Q: What does HISS give for RuMoCN (Amm2, #38)?
A: The computed VBM–CBM gap is 0.00 eV.

Task: estimate the PET-OMat-S (machine-learned potential) result for VPt (P4/mmm) (-1% uniaxial strain along [001]).
Answer: mean atomic volume 14.2 A^3/atom
When unstrained VPt (P4/mmm) is measured, the volume is 14.08 Å³/atom (diffraction).

Task: estimate the SCAN+rVV10 result for PtAu3 (P4/mmm, #123) (using the NiAu3 cell parameters).
Answer: computed VBM–CBM gap 0.00 eV

Task: estimate the hybrid DFT (HSE06) result for Zr4Sn2CN (P-3m1, #164).
Answer: lowest zone-centre optic mode frequency (negative when imaginary) 67.12 cm^-1

Task: estimate the optB86b-vdW result for SrNi2As2 (I4/mmm).
Answer: electronic density of states near the Fermi level (within about 0.2 eV) 0.564 states/eV per atom

Task: estimate the hybrid DFT (HSE06) result for ZrTi2O6 (Cm) (at 2.5 GPa).
Answer: mean atomic volume 11.3 A^3/atom

Task: estimate the hybrid DFT (HSE06) result for Cs2KIn2I5 (C2/m, #12).
Answer: computed VBM–CBM gap 2.96 eV

Task: estimate the DFT (r2SCAN) result for HfZr2NiRu2 (I4mm, #107).
Answer: electronic density of states near the Fermi level (within about 0.4 eV) 0.645 states/eV per atom and highest Γ-point phonon frequency of the simulation cell 232.1 cm^-1

Q: What does DFT (r2SCAN) give for ZrSi2CGe2 (Imm2, #44)?
A: The largest Ge–ligand distance in the first coordination shell is 2.464 Å.

Task: estimate the N12 result for B2NP (P3m1, #156) (remark: doubtful).
Answer: average high-frequency dielectric constant 7.938 and long-wavelength refractive index n_∞ averaged over polarisation directions 2.817

Q: What does rVV10 give for ordered BaI0.5Cl1.5 (Cm, #8)?
A: The computed direct band gap is 3.864 eV.

Task: estimate the DFT (r2SCAN) result for CuAg2C3N3S3 (Cm).
Answer: mean atomic volume 20.5 A^3/atom